DFT results

r2SCAN+U+rVV10 predicts that N2O6Ti (P-1) has a V/N of 13.6 Å^3/atom.
r2SCAN gives CuLa3O5 (P2_1/m) a V/N of 17.4 Å^3/atom.
HSE06 gives Sn2VO4 (P42/mbc) a calculated minimum vertical gap between the valence and conduction bands of 1.52 eV.
HSE06 predicts that MgB3C2N (C2/c) has a calculated band gap of 1.56 eV.
r2SCAN gives YV5Co3 (Pmma) a V/N of 14.3 Å^3/atom.
r2SCAN gives YFe10Ge2 (I4/mmm) a magnetic moment per atom of 2.00 μB per atom.
As measured, LiSiBO4 (I-4) has a volume of 9.29 Å³/atom (diffraction). r2SCAN predicts that LiSiBO4 (R3) has a V/N of 9.2 Å^3/atom.
r2SCAN+U predicts that F3Fe2N (P2_1/c) has a density of 4.01 g/cm^3 and a ΔE vs. competing phases of 303 meV/atom.